DFT results

crystal, symmetry, system, theory, remark, low-frequency dielectric constant, observed
2H-SiC, -, +3.38% shear strain between [0001] and [1-100], revPBE, -, 10.6, "unstrained SiC (4H, P63mc): static permittivity 10"
monoclinic Mg₂CdBeS₄, Cm, -, DFT-PBEsol, -, 8.2, -
BaCuSF, P4/nmm, on the lattice of BaCuSeF, DFT-PBEsol, -, 19.8, -
trigonal LaYO₃, P3m1, at 20 GPa, DFT-PBEsol, -, 15.9, "LaYO3 (Pnma): static permittivity 29 (film, La2O3 and Y2O3 combined 1:1)"
rhombohedral Y₂ScGaN₄, R-3m, -, DFT-PBE, -, 64.7, -
sinoite (Si₂N₂O), -, +3.6% biaxial strain in the (010) plane, DFT-PBEsol, -, 6.4, unstrained Si2N2O (Cmc21): static permittivity 6.17 (dielectric measurement at 1 MHz)
trigonal MgZn₂O₃, P-3m1, at 12 GPa, DFT-PBE, -, 15.6, -
rock-salt AgBr, -, -, DFT-PBE, -, 16.8, static permittivity 13.1 (at 2 MHz)
Sc2F3Br3, R3, -, PBE+D3(BJ), -, 6.7, -
rhombohedral WSTe, R3m, -, PBE+D3(BJ), -, 15.9, -
tetragonal BAlAs₂, P-4m2, -, DFT-PBE, doubtful, 12.6, -
trigonal LaScO₃, P3m1, on the lattice of LaYO3, DFT-PBE, -, 29.7, unstrained LaScO3 (Pnma): static permittivity 30 (298 K)
sulvanite-type Cu₃TaS₄, -, -, r2SCAN+D3(BJ)-ATM, -, 6.2, -
KLuS2, R-3m, -, DFT-PBE, -, 12.5, -
tetragonal BiOI, P4/nmm, -0.8% biaxial strain in the (001) plane, PBE+D3(BJ), -, 37.4, -
monoclinic ZrCl₄, P2/c, +1.2% uniaxial strain along [100], PBE+D3(BJ), -, 6.1, -
RbLaS2, R-3m, -2.4% biaxial strain in the (10-10) plane, DFT (r2SCAN), -, 11.4, -
3C-GaP, -, +1.2% biaxial strain in the (001) plane, DFT-PBE, -, 13.2, "unstrained GaP (zincblende, F-43m): static permittivity 11 (300 K)"
Ta2O5, Pbam, -, DFT-PBEsol, -, 12.5, Ta2O5 (phase not stated): static permittivity 26 (approximate)
monoclinic CdZn₃S₃Se, Cm, +1.6% biaxial strain in the (001) plane, DFT-PBE, -, 10.1, -
cubic Ag₃NbSe₄, P-43m, -, DFT-PBE, -, 6.0, -
Ga4P3As, Amm2, -, DFT-PBE, doubtful, 13.6, -
tetragonal KLiSe, P4/nmm, "+1.6% uniaxial strain along [100], other dimensions held", DFT-PBEsol, -, 8.6, -
hexagonal K₅AgS₃, P-62m, +3% biaxial strain in the (0001) plane, DFT-PBEsol, doubtful, 10.7, -
rhombohedral YAlO₃, R32, at 6 GPa, DFT-PBEsol, -, 17.4, "YAlO3 (Pnma) at ambient pressure: static permittivity 16 (300 K, at 10 GHz)"
PbSb2O6-type SrSb2O6, P-31m, -, DFT-PBE, -, 9.5, -
TiO2, P3121, -, DFT-PBEsol, -, 8.1, "TiO2 (rutile, P42/mnm): static permittivity 100 (298 K)"
rock-salt ZnO, Fm-3m, -, DFT-PBE, -, 30.3, "ZnO (hexagonal, P63mc): static permittivity 8.2"
cubic ordered In₀.₂₅Al₀.₇₅As, P-43m, +2.25% uniaxial strain along [001], DFT-PBE, doubtful, 13.3, -
CdGa₂O₄ spinel, -, -1% biaxial strain in the (001) plane, DFT-PBEsol, -, 11.5, -
Sr2CaO3, P-3m1, -, DFT-PBE, -, 19.5, -
2H-AlP, -, +2% uniaxial strain along [11-20], DFT-PBEsol, -, 10.7, unstrained AlP (F-43m): static permittivity 9.8 (compilation)